ZnSnAs2 (zinc tin arsenide) in R3m
functional: PBE+D3(BJ)
cell volume per atom: 25.1 Å³/atom
measured: ZnSnAs2 (I-42d): volume 25.04 Å³/atom (diffraction)

PbFCl-type ZrOS, uniaxial strain ∥ [110]: +2%
functional: PBEsol
cell volume per atom: 13.6 Å³/atom
measured: unstrained ZrOS (P213): volume 15.40 Å³/atom (diffraction)